DFT results

[DFT (r2SCAN)] hexagonal WSi2 (space group P6222), -0.5% uniaxial strain along [1-100] (remark: without LO-TO splitting): ω_max(Γ) = 423 cm⁻¹ [experimental value: WSi2 (I4/mmm): highest zone-centre phonon 450 cm⁻¹ (film, Raman scattering)]
[DFT (r2SCAN)] orthorhombic LaYO3 (remark: without LO-TO splitting): ω_max(Γ) = 608 cm⁻¹